{"formula": "rhombohedral Ir3Te8", "xc": "PET-OMAD-S (machine-learned potential)", "E_f [eV/atom]": -0.24}
{"formula": "Ga2InN2As", "sg": "P3m1", "xc": "DFT-r2SCAN", "remark": "doubtful", "electron-phonon resistivity at 300 K [micro-ohm cm]": 45.0}
{"formula": "Sc3InO", "sg": "Pm-3m, cubic", "xc": "r2SCAN+rVV10", "cell volume per atom [A^3/atom]": 17.3}
{"formula": "CsRb2YI6", "sg": "R3, rhombohedral", "xc": "GW (G0W0@HSE06)", "calculated Eg [eV]": 6.14}
{"formula": "Ti4Bi2SbAs5", "sg": "Pm, monoclinic", "xc": "DFT-PBEsol", "cell volume per atom [A^3/atom]": 18.8}
{"formula": "BaSrAuSb", "sg": "F-43m, cubic", "xc": "DFT-r2SCAN", "E_f [eV/atom]": -1.08}
{"formula": "ordered In0.5Ga0.5N", "sg": "R3m, rhombohedral", "case": "16 GPa", "xc": "PBE0-1/3", "calculated minimum vertical band gap [eV]": 2.932, "experiment": "In0.5Ga0.5N (alloy, wurtzite, P63mc): band gap = 1.75 eV (film, 295 K, optical absorption)"}
{"formula": "NaBaSF", "sg": "P4/nmm, tetragonal", "case": "+2.4% uniaxial strain parallel to [001]", "xc": "DFT-r2SCAN", "mean strain normal to the load axis [%]": -0.682}
{"formula": "CuAl", "sg": "P4/mmm, tetragonal", "xc": "HSE03", "remark": "doubtful: this method may have relaxed the cell to another structure than the given one", "cell volume per atom [A^3/atom]": 13.5, "experiment": "CuAl (C2/m): volume = 14.03 Å³/atom (diffraction)"}
{"formula": "Ba2Sn", "sg": "I4/mmm, tetragonal", "xc": "DFT-PBEsol", "DOS within ~0.2 eV of EF [states/eV per atom]": 1.015, "mean Fermi velocity ⟨vF⟩ [10⁵ m/s]": 3.874, "direction-averaged Drude plasma frequency [eV]": 3.411, "bare in-plane plasma frequency ωp,ab [eV]": 3.852, "orientation-averaged ρλ product [10⁻¹⁶ Ω m²]": 20.77, "ρ0λ within the basal plane [10⁻¹⁶ Ω m²]": 16.26}
{"formula": "Sr5In", "sg": "R32, rhombohedral", "xc": "DFT-r2SCAN", "direction-averaged Drude plasma frequency [eV]": 1.908, "bare in-plane plasma frequency ωp,ab [eV]": 1.819, "c-axis Drude plasma frequency [eV]": 2.076, "orientation-averaged ρλ product [10⁻¹⁶ Ω m²]": 30.56, "ρ0λ within the basal plane [10⁻¹⁶ Ω m²]": 35.14, "c-axis resistivity scaling figure of merit (ρ0λ) [10⁻¹⁶ Ω m²]": 24.24}
{"formula": "alpha-SrSiO3", "sg": "C2/c", "case": "+1.6% biaxial strain in the (100) plane", "xc": "r2SCAN50", "calculated minimum vertical band gap [eV]": 9.604}
{"formula": "LaAgSSe", "sg": "R-3m", "xc": "MACE-MPA-0 (machine-learned potential)", "remark": "without LO-TO splitting", "top zone-centre optical mode [cm^-1]": 248}
{"formula": "Rb2SCl6", "sg": "Fm-3m, cubic", "case": "+0.5% uniaxial strain parallel to [111]", "xc": "DFT-r2SCAN", "a [Å]": 9.961, "calculated density [g/cm^3]": 2.794, "⟨dNN⟩ [Å]": 2.597, "minimum distance from Rb to its nearest neighbors [Å]": 3.518, "longest Rb bond length in the first coordination shell [Å]": 3.534, "mean strain normal to the load axis [%]": -0.107}
{"formula": "Pt4SnSi3S4", "sg": "P1", "xc": "DFT-HSE06", "calculated Eg [eV]": 1.47}
{"formula": "MgRh2CuB", "sg": "P4/mmm, tetragonal", "xc": "DFT-r2SCAN", "direction-averaged Drude plasma frequency [eV]": 2.281, "bare in-plane plasma frequency ωp,ab [eV]": 2.315, "c-axis Drude plasma frequency [eV]": 2.210, "orientation-averaged ρλ product [10⁻¹⁶ Ω m²]": 55.55, "ρ0λ within the basal plane [10⁻¹⁶ Ω m²]": 57.96, "c-axis resistivity scaling figure of merit (ρ0λ) [10⁻¹⁶ Ω m²]": 51.28}
{"formula": "SbRhF6", "sg": "R-3", "xc": "WC", "cell volume per atom [A^3/atom]": 15.4}
{"formula": "CaZn4Se4Te", "sg": "Imm2, orthorhombic", "case": "shear strain of +1.5% between the [100] and [010] directions", "xc": "DFT-PBEsol", "calculated minimum vertical band gap [eV]": 1.018}
{"formula": "Cu2CdSiS2Te2", "sg": "Fmm2, orthorhombic", "xc": "DFT-HSE06", "E_f [eV/atom]": -0.43}
{"formula": "Gd3ScO", "sg": "Pm-3m", "xc": "AM05+U", "remark": "not the ground state", "total magnetic moment per atom [μB per atom]": 4.44}
{"formula": "In4AlPAs4", "sg": "R3m, rhombohedral", "xc": "AK13", "calculated Eg [eV]": 1.16}
{"formula": "RbZn2BO3Cl2", "sg": "R32, rhombohedral", "xc": "DFT-r2SCAN", "CBM effective mass [m₀]": 0.49}
{"formula": "Si2CGe", "sg": "P-4m2, tetragonal", "case": "2.5 GPa", "xc": "DFT-PBEsol", "ρ0λ within the basal plane [10⁻¹⁶ Ω m²]": 17.21, "c-axis resistivity scaling figure of merit (ρ0λ) [10⁻¹⁶ Ω m²]": 45.33}
{"formula": "PbAs2S4", "sg": "R-3m, rhombohedral", "xc": "DFT (LDA)", "calculated Eg [eV]": 0.57}